Simulation summary

1. Ni<sub>4</sub>Mg<sub>2</sub>In<sub>5</sub>Sn (P-42m, tetragonal): PET-OMat-S (machine-learned potential) volume 19.9 Å³/atom
2. zinc molybdate (ZnMoO<sub>4</sub>) (I4<sub>1</sub>/a, tetragonal): DFT-LDA volume 10.5 Å³/atom [measured: ZnMoO4 (P-1): volume 14.27 Å³/atom (diffraction)]
3. KBiNb<sub>2</sub>O<sub>6</sub> (P4mm, tetragonal): DFT (PBEsol) volume 13.2 Å³/atom
4. AgSn (P2/m): DFT (PBEsol) volume 20.9 Å³/atom
5. SnTiGe2Te2 (P4mm, no. 99), uniaxial strain ∥ [001]: +2.4%: r2SCAN meta-GGA volume 23.0 Å³/atom
6. Nb<sub>8</sub>AsP<sub>7</sub> (Cmm2, orthorhombic), at p = 6 GPa: N12 volume 14.9 Å³/atom
7. BaSrCuAs<sub>2</sub> (Cmc2<sub>1</sub>, orthorhombic): HSE12s+SOC (remark: doubtful: this method may have relaxed the cell to another structure than the given one) volume 29.2 Å³/atom
8. AgCd<sub>2</sub>InSe<sub>4</sub> (I-42m, tetragonal): PET-MAD-S 1.6 (machine-learned potential) volume 28.4 Å³/atom
9. chalcopyrite silver aluminum telluride: TM volume 29.9 Å³/atom [measured: volume 29.31 Å³/atom (diffraction)]
10. antimony tribromide (SbBr<sub>3</sub>) (P-1, triclinic): rVV10 volume 34.2 Å³/atom [measured: SbBr3 (P212121): volume 34.39 Å³/atom (diffraction)]
11. Sc<sub>2</sub>SbSe (R-3m, rhombohedral): SOGGA volume 21.8 Å³/atom
12. ScIrPtSn (I-4m2, tetragonal): DFT-LDA volume 16.3 Å³/atom
13. Mn<sub>4</sub>Fe<sub>2</sub>GeSi (P-4m2, tetragonal), at p = 8 GPa: DFT (PBEsol) (remark: doubtful) volume 10.5 Å³/atom
14. A15 Mo<sub>3</sub>Sn (Pm-3n, cubic): DFT-LDA volume 16.0 Å³/atom
15. RuSbAs (Pmn21): r2SCAN meta-GGA volume 19.1 Å³/atom
16. Mg<sub>3</sub>ZnO<sub>4</sub> (Imm2, orthorhombic): BEEF-vdW volume 11.6 Å³/atom
17. Hf<sub>4</sub>ZnGa (I422, tetragonal): r2SCAN meta-GGA volume 19.4 Å³/atom
18. thortveitite (scandium disilicate) (C2/m, monoclinic): PET-MAD-S 1.6+D3(BJ) (machine-learned potential) volume 11.4 Å³/atom [measured: volume 11.47 Å³/atom (diffraction)]
19. NbTiCN (R3m, rhombohedral), at p = 7.5 GPa: DFT (PBEsol) volume 10.0 Å³/atom
20. CdPbBr<sub>6</sub> (R-3, rhombohedral): r2SCAN+rVV10 volume 30.2 Å³/atom
21. Si<sub>2</sub>GeSn (P3m1, trigonal), (10-10) in-plane biaxial strain of -1%: r2SCAN meta-GGA volume 23.7 Å³/atom
22. SrMgAu<sub>2</sub>In<sub>2</sub> (P-3m1, trigonal): DFT-LDA volume 22.9 Å³/atom
23. Al<sub>3</sub>PSb<sub>2</sub> (Imm2, orthorhombic), (001) in-plane biaxial strain of +3%: PBEsol+D3 volume 26.6 Å³/atom
24. ScIr<sub>2</sub>In (P4/mmm, tetragonal): TPSS volume 16.6 Å³/atom